crystal & symmetry & case & experiment & theory & computed band gap [eV] \\
\hline
TiPtNi2Si4 & No. 6 & +1.5% uniaxial strain along [001] & - & PBE & 0.00 \\
anatase hafnium oxide & No. 141 & - & HfO2 (amorphous): band gap 5.7 eV (electron energy loss spectroscopy) & HSE06 & 6.05 \\
NaLiZnS2 & No. 119 & - & NaLiZnS2 (alloy, P-3m1): band gap 3.41 eV (UV-Vis transmission) & HSE06@PBE & 3.13 \\
ordered Ga0.5Al0.5Bi & No. 156 & -1.6% uniaxial strain along [0001] & - & rSCAN & 0.00 \\
TaWMo2 & No. 10 & - & - & RPBE & 0.00 \\
BaCd3O4 & Pm-3m & - & - & r2SCAN & 0.00 \\
palladium monosilicide & No. 225 & at 1.5 GPa & PdSi (B31, Pnma) at ambient pressure: band gap 0 eV (a metal, no gap) & PBEsol & 0.00 \\
HgPbSSe & No. 156 & - & - & HSE06@PBE & 0.94 \\
YScO3 & R-3c & on the lattice of BiScO3 & YScO3 (amorphous): band gap 6.0 eV (film) & HSE06 & 5.18 \\
ordered Mg0.5Zn0.5O & No. 166 & -4.5% biaxial strain in the (0001) plane & Mg0.5Zn0.5O (alloy): band gap 4.5 eV (film, metastable solid solution) & GW (G0W0 from PBEsol) & 4.92 \\
Ag2CoSn & Pm & spins ferromagnetic & - & PBEsol & 0.00 \\
YIr2Si2 & No. 139 & at 9 GPa & YIr2Si2 (P4/nmm) at ambient pressure: band gap 0 eV (a metal, no gap) & WC & 0.00 \\
NaLiCu2Se2 & Immm & - & - & r2SCAN & 1.08 \\
3R-MoSSe & No. 160 & - & MoSSe (P3m1): optical gap 1.68 eV (film, 1 layer, photoluminescence) & optB88-vdW & 0.85 \\
BaPbTi2O6 & P4/mmm & - & - & RPBE & 1.77 \\
ordered Sc0.2Ga0.4Al0.4N & No. 12 & on the lattice of ScIn2Al2N5 & - & PBE & 1.62 \\
cesium manganese iodide & No. 194 & - & - & r2SCAN & 2.81 \\
CSi3 & P3m1 & +2.4% uniaxial strain along [0001], other dimensions held & - & PBE & 0.00 \\
Sn2ZrTiO6 & P4/mmm & on the lattice of Pb2ZrTiO6 & - & PBEsol & 1.15 \\
PtSTe & R3m & - & - & PBEsol & 0.00 \\
ordered Ba0.5Sr0.5ZnOS & No. 38 & -2.25% biaxial strain in the (001) plane & - & PBE+D3(BJ) & 2.28 \\
Cs2PbO3 & No. 36 & at 4 GPa & - & HSE06@PBE & 3.20 \\
TaTi2SnSe8 & No. 10 & at 1 GPa & - & PBE & 0.00 \\
GdNi5 & No. 191 & +3% uniaxial strain along [11-20], other dimensions held & - & PBEsol & 0.00 \\
MgLu2TiO6 & No. 123 & - & - & PW91 & 2.07 \\
tungsten triselenide & No. 130 & - & - & HSE06@PBE & 0.87 \\
cubic barium titanate & No. 221 & -1.5% biaxial strain in the (110) plane & unstrained BaTiO3 (Pm-3m): band gap 3.41 eV (thermal gap from high-temperature equilibrium conductivity (above 600 C), conductivity minimum vs PO2) & GLLB-SC & 3.71 \\
ZnMnNiO4 & Imma & - & - & PBE & 0.00 \\
rhombohedral BiAlO3 & R3c & - & - & r2SCAN & 3.38 \\
ordered GaTe0.5Se0.25S0.25 & No. 156 & - & - & r2SCAN+D3(BJ) & 0.78 \\
In2GaP3 & Imm2 & +2.25% shear strain between [010] and [100] & - & HSE06@PBE & 1.60 \\
PbO & - & sheet, -2% biaxial strain in its plane & - & PBEsol+SOC & 2.74 \\